DFT results

Crystal & Symmetry & experiment & Method & Volume [Å³ per atom] \\
\hline
rhombohedral perovskite cesium tribromogermanate & - & - & HSE06+D3 & 34.7 \\
ScV2B6 & P6/mmm & - & r2SCAN & 8.4 \\
ThIrSi & I41md & - & PBE & 21.1 \\
orthorhombic chromium orthoborate & Pnma & CrBO3 (R-3c): volume 8.59 Å³/atom (diffraction) & r2SCAN+U & 9.0 \\